Simulation summary

According to PET-MAD-S 1.6 (machine-learned potential), ordered Zr0.5Ti0.5PdSn [#115] (at 6 GPa) (remark: without LO-TO splitting) has a highest zone-center phonon of 244 cm⁻¹.
According to r²SCAN, ordered Hf0.25Zr0.75N [#65] has a formation energy of -1.99 eV per atom.
When unstrained WSi2 (C11b, I4/mmm) is measured, the density is 9.87 g/cm³. When unstrained WSi2 (tetragonal, I4/mmm) is measured, a = 3.212, c = 7.88 Å. According to GGA-PBEsol, tetragonal WSi2 [I4/mmm] (-1% biaxial strain in the (100) plane) has a lattice constant c of 7.736 Å, a density of 10.10 g/cm³, a mean distance to the nearest neighbour of 2.572 Å, a shortest distance from W to its first shell of neighbours of 2.586 Å, a longest distance from W to its first shell of neighbours of 2.597 Å and a strain normal to the (100) plane of 0.525 %.
According to GGA-PBEsol, ordered Ge0.25Si0.75O2 [#5] (at 12 GPa) (remark: without LO-TO splitting) has a highest zone-center phonon of 1106 cm⁻¹.
At the DFT-LDA level, Pb2BiTaO6 [Pmm2] shows a calculated smallest direct gap of 1.564 eV.
At the CHGNet 0.3.0 (machine-learned potential) level, Ti4CN3 [#166] ((0001) biaxial strain, ε = -3%) shows a volume of 9.5 Å³ per atom.
According to PBE0, ordered WS1.5Se0.5 [#8] ((100) biaxial strain, ε = -2%) (remark: doubtful: it includes the strain energy of another functional's geometry) has an energy relative to the unstrained cell of 16.25 meV/atom.
At the GGA-PBE level, orthorhombic magnesium silicon nitride (uniaxially strained by +2% along [100], zero transverse strain) shows an electron effective mass of 0.34 electron masses.
According to r²SCAN, a freestanding sheet of GeBi2Te4 (both in-plane lattice constants changed by +1.6%) has an energy relative to the unstrained cell of 3.939 meV/atom and a mean in-plane stress, positive in tension of 1.652 N/m.
At the GGA-PBEsol level, ordered Ta1.5Nb1.5CN2 [#8] shows a shortest distance from C to its first shell of neighbours of 2.170 Å and a longest distance from C to its first shell of neighbours of 2.219 Å.
At the rev-vdW-DF2 level, hexagonal boron nitride (-1% axial strain in the [1-100] direction) shows an energy relative to the unstrained cell of 2.442 meV/atom and a uniaxial stress, positive in tension of -8.528 GPa.
Measurements on Bi (R-3m) find a volume of 35.07 Å³/atom (78 K, diffraction). At the GGA-PBE level, Bi (elemental bismuth) [#12] shows a volume of 34.0 Å³ per atom.
At the revPBE+D3 level, Cd2AsI [#156] (+3% shear deformation between [0001] and [1-100]) (remark: doubtful: so small a gap may close between the k-points) shows a calculated band gap of 0.05 eV.
At the LAK level, RuNi2Ga [#225] shows a density of states within about 0.2 eV of the Fermi level of 0.670 states/eV per atom, a mean Fermi velocity of 4.224 10⁵ m/s, a spin polarisation near the Fermi level of -43.85 % and a largest spin moment on one atom of 1.783 μB.
According to optB88-vdW, rhombohedral Sb2Se3 [R-3m] has an elastic constant C44 of 24.76 GPa.
At the PBE+U level, Ba4AuCrO6 [#63] shows a volume of 19.3 Å³ per atom.
Experiment gives AlLaO3 (Pm-3m) a volume of 11.11 Å³/atom (diffraction). At the r²SCAN level, cubic AlLaO3 [#221] shows a volume of 10.9 Å³ per atom.
At the r²SCAN+D3(BJ) level, ordered W0.5Mo0.5SeTe [#187] ((0001) biaxial strain, ε = -0.5%) shows a lattice constant a of 3.399 Å, a lattice constant c of 13.59 Å, a density of 8.465 g/cm³, a mean distance to the nearest neighbour of 2.625 Å, a shortest distance from W to its first shell of neighbours of 2.701 Å and a longest distance from W to its first shell of neighbours of 2.701 Å.
Measurements on unstrained MoP (P-6m2) find a band gap of 0 eV (a metal, no gap). At the GGA-PBE level, WC-type molybdenum monophosphide (+1.6% axial strain in the [11-20] direction) shows a calculated band gap of 0.00 eV.
According to r²SCAN, cubic BaMoO3 (at 6 GPa) has a volume of 12.8 Å³ per atom.
At the GGA-PBE level, CoNi3GeSi3 [#6] shows a volume of 12.5 Å³ per atom.
According to GGA-PBEsol, cobalt blue (CoAl2O4) (remark: not the ground state) has a volume of 9.4 Å³ per atom.
According to DFT-LDA, CoPtNi2 [#166] has a magnetic moment of 0.84 μB per atom.
When unstrained Ge3N4 (P63/m) is measured, a = 8.038, c = 3.074 Å (powder). When unstrained Ge3N4 (phase not stated) is measured, the density is 5.25 g/cm³ (300 K). At the GGA-PBEsol level, β-Ge3N4 [P63/m] (+0.5% uniaxial strain along [1-100]) shows a lattice constant a of 8.076 Å, a lattice constant c of 3.081 Å, a density of 5.248 g/cm³, a mean distance to the nearest neighbour of 1.837 Å, a shortest distance from Ge to its first shell of neighbours of 1.835 Å and a longest distance from Ge to its first shell of neighbours of 1.851 Å.
At the GGA-PBEsol level, Li3LaBi2 [#164] ((0001) biaxial strain, ε = -1%) shows a strain normal to the (0001) plane of 0.544 %.
In the lab, BaAu2O4 (I41/a) shows a volume of 15.14 Å³/atom (diffraction). According to GGA-PBEsol, BaAu2O4 [I41/a] has a volume of 15.4 Å³ per atom.
According to GGA-PBEsol, ordered Li2Mg0.5Zn0.5Si0.5Ge0.5O4 [#6] has a lattice constant a of 4.968 Å, a lattice constant b of 6.182 Å, a lattice constant c of 5.441 Å, a density of 3.439 g/cm³, a mean distance to the nearest neighbour of 1.796 Å and a β of the conventional cell of 90.11 °.
According to GGA-PBE, InAgZr2O6 [#121] has a calculated smallest direct gap of 1.121 eV.
At the GGA-PBE level, CuZnSe2 [#160] shows a volume of 22.2 Å³ per atom.
At the PBE+D3 level, CaGa4O7 [#15] ((001) biaxial strain, ε = +2%) shows an electron effective mass of 0.35 electron masses.
At the r²SCAN level, NbRhCoAg [Pmmm] (+2% biaxial strain in the (001) plane) shows a longest distance from Ag to its first shell of neighbours of 2.852 Å and a strain normal to the (001) plane of -2.056 %.
At the CHGNet 0.3.0 (machine-learned potential) level, Ta5NbC6 [#47] shows a volume of 11.3 Å³ per atom.